HSE06@PBE gives rhombohedral YRbS2 (R-3m, no. 166) (+3.6% shear strain between [11-20] and [0001]) a calculated lowest direct bandgap of 4.057 eV. evGW@r2SCAN predicts that triclinic AuAgCaSiTe3Se (P1, no. 1) has a calculated lowest direct bandgap of 2.266 eV. DFT-PBEsol predicts that trigonal TiCdN2 (P3m1, no. 156) (on the lattice of ZnTiN2) has a calculated lowest direct bandgap of 1.556 eV. HSEsol gives chalcopyrite ZnSiAs2 (I-42d) a calculated lowest direct bandgap of 1.728 eV. Experimentally, it has a smallest direct gap of 2.12 eV (300 K, reflectance spectra). DFT-HSE06 predicts that tetragonal Ga2TlAg3Se6 (I-4, no. 82) has a calculated lowest direct bandgap of 0.858 eV. DFT-PBEsol predicts that orthorhombic Zn2Mg3Se2Te3 (Imm2, no. 44) has a calculated lowest direct bandgap of 1.596 eV. WC gives rhombohedral Zn2Hg2S3Se (R3m, no. 160) (on the lattice of Cd2Zn2S3Se) a calculated lowest direct bandgap of 0.293 eV. rVV10 predicts that rhombohedral CH6BF4N3 (R3m, no. 160) (at 4 GPa) has a calculated lowest direct bandgap of 5.504 eV. In the lab, CH6BF4N3 (R3m) at ambient pressure shows an optical gap of 6.42 eV (UV transmission cut-off edge). DFT-HSE06 predicts that MgSn4Se5 (I4/m) has a calculated lowest direct bandgap of 0.697 eV. r2SCAN+rVV10 gives trigonal Bi2ThLi2 (P-3m1, no. 164) a calculated lowest direct bandgap of 1.205 eV. HSE06+D3(BJ) gives triclinic C8H7ClO2Ru (P-1, no. 2) a calculated lowest direct bandgap of 4.014 eV. DFT-HSE06 gives orthorhombic CaCd3O4 (Cmmm, no. 65) (+1% biaxial strain in the (001) plane) a calculated lowest direct bandgap of 1.543 eV, a strain energy per atom of 1.789 meV/atom and a mean biaxial stress (tension positive) of 2.232 GPa. vdW-DF-cx predicts that orthorhombic Ag2Cs4AsSb (Amm2, no. 38) has a calculated lowest direct bandgap of 1.044 eV. DFT-r2SCAN gives CdHfF6 (R-3) (on the lattice of CoHfF6) a calculated lowest direct bandgap of 6.755 eV. DFT-HSE06 gives orthorhombic NbScBa2O6 (Amm2, no. 38) a calculated lowest direct bandgap of 2.802 eV. vdW-DF-C09 gives tetragonal TiCuLaO4 (P4/nmm, no. 129) (at 9 GPa) a calculated lowest direct bandgap of 1.795 eV. DD-RSH-CAM gives HgPbZnCdS4 (Cm) a calculated lowest direct bandgap of 2.523 eV. GW (G0W0@HSE06) gives SiC2N4 (Pn-3m) (+1.2% biaxial strain in the (111) plane) (remark: doubtful: the step to a band edge, which was taken from another method's bands, may not hold here) a calculated lowest direct bandgap of 6.810 eV. r2SCAN-L gives tetragonal Mg4SSe2Te (I-42m, no. 121) a calculated lowest direct bandgap of 2.955 eV. HSE06+D3 predicts that monoclinic C5H5FBrN (P21/m, no. 11) (at 1.5 GPa) has a calculated lowest direct bandgap of 3.562 eV and a reciprocal of the direction-averaged inverse hole effective mass of 1.914 m0. evGW0@r2SCAN gives γ-InSe (R3m) (-1.2% biaxial strain in the (10-10) plane) a calculated lowest direct bandgap of 1.400 eV. In experiments on unstrained InSe (rhombohedral, R3m), the smallest direct gap is 1.35 eV. TPSSh gives Zn2AlNS2 (Cmc21) a calculated lowest direct bandgap of 3.272 eV. evGW@r2SCAN gives monoclinic SnS2 (P21/c, no. 14) a calculated lowest direct bandgap of 3.458 eV. Experimentally, SnS2 (CdI2 type (C6), P-3m1) has a smallest direct gap of 2.88 eV (direct transition, optical absorption). DFT-HSE06 gives orthorhombic ordered Sn0.75Ge0.25O2 (Immm, no. 71) (-0.8% biaxial strain in the (001) plane) a calculated lowest direct bandgap of 3.166 eV, a median energy of optical transitions of 11.74 eV, a strain energy per atom of 3.019 meV/atom and a mean biaxial stress (tension positive) of -5.061 GPa. DFT-HSE06 predicts that monoclinic InRbI4O12 (C2, no. 5) (+0.5% biaxial strain in the (001) plane) has a calculated lowest direct bandgap of 4.575 eV. r2SCAN0 predicts that Sr5PbS6 (P-31m) has a calculated lowest direct bandgap of 4.445 eV. AM05 gives triclinic GaAlCu2SSe3 (P1, no. 1) a calculated lowest direct bandgap of 0.911 eV. PBE0 gives Cu2BiScSe4 (Amm2) a calculated lowest direct bandgap of 1.998 eV and a median energy of optical transitions of 4.687 eV. DFT (LDA) gives alpha-Li3Sb (+1.2% biaxial strain in the (0001) plane) a calculated lowest direct bandgap of 1.930 eV. As measured, Li3Sb (Fm-3m) has a smallest direct gap of 3.1 eV (film, optical). DFT (LDA) gives monoclinic PbSrBa2S4 (P2/m, no. 10) (on the lattice of Ba2SrCaS4) a calculated lowest direct bandgap of 2.356 eV. HISS gives C12H16NiO2S8 (P-1) a calculated lowest direct bandgap of 0.859 eV. AM05 predicts that tetragonal Al4BP5 (I-4m2, no. 119) has a calculated lowest direct bandgap of 0.934 eV.